We ran DFT-LDA on SnPd3 (Fm-3m) (keeping the Cu3Sn lattice) and found that its electronic density of states near the Fermi level (within about 0.2 eV) is 0.348 states/eV per atom and its average vF is 9.596 10⁵ m/s.
We ran SevenNet-l3i5 (machine-learned potential) on NbCrCN (P4/mmm) ((001) in-plane biaxial strain of +2.4%, no out-of-plane cell relaxation) and found that its E_strained − E_unstrained is 24.55 meV atom⁻¹ and its mean in-plane normal stress in the tension-positive convention is 15.10 GPa.
When Cd4Sb2S (I4/mmm) (keeping the Ca4Sb2S lattice) is calculated with r²SCAN, the electronic density of states near the Fermi level (within about 0.2 eV) is 0.474 states/eV per atom.
We ran r2SCAN+D3(BJ) on C5H4O3 (P2_1/c) and found that its mean atomic volume is 9.6 Å^3/atom. In the lab, C5H4O3 (P21/c) shows a volume of 9.97 Å³/atom (120 K, diffraction).
When CuFeBa2O4 (C2/m) (pressure: 4.5 GPa) is calculated with r²SCAN, the calculated minimum direct energy gap is 1.484 eV.
When ilmenite nickel titanium oxide (pressure: 4 GPa) is calculated with r²SCAN, the mean atomic volume is 9.8 Å^3/atom. In experiments on NiTiO3 (R-3) at ambient pressure, the volume is 10.11 Å³/atom (diffraction).
When Pt4ZrS7Se3 (P3m1) (biaxial ε∥ = +1.6%, (0001) plane) is calculated with r2SCAN+rVV10, the a-axis length is 3.678 angstrom, the c-axis lattice parameter is 25.91 angstrom, the ρ_calc is 7.292 g/cm³, the average nearest-neighbor distance is 2.468 angstrom, the minimum first-shell distance around S is 2.417 angstrom and the maximum first-shell S–neighbour separation r_max is 2.561 angstrom.
When AgBiTe2 (P4/mmm) is calculated with GGA-PBEsol, the electronic density of states near the Fermi level (within about 0.4 eV) is 0.463 states/eV per atom and the ΔE (vs. R-3m phase) is 106.7 meV atom⁻¹.
When IrCo3Ag4Te8 (R-3m) is calculated with r²SCAN, the mean atomic volume is 25.7 Å^3/atom.
When O2BrF (Cc) is calculated with r2SCAN+D3(BJ) (remark: doubtful), the effective mass of electrons is 1.61 m0.
We ran HSE on CuNi2Pd4Co (P4mm) (remark: doubtful: it relaxed to a cell whose proportions differ from the given one's by over 8%) and found that its electronic density of states near the Fermi level (within about 0.2 eV) is 0.434 states/eV per atom, its degree of spin polarisation around EF is -56.78 % and its largest on-site spin moment is 2.300 μB.
We ran PBEsol+DMFT on SnFe4C2Se (P-6m2) and found that its calculated E_gap is 0.00 eV.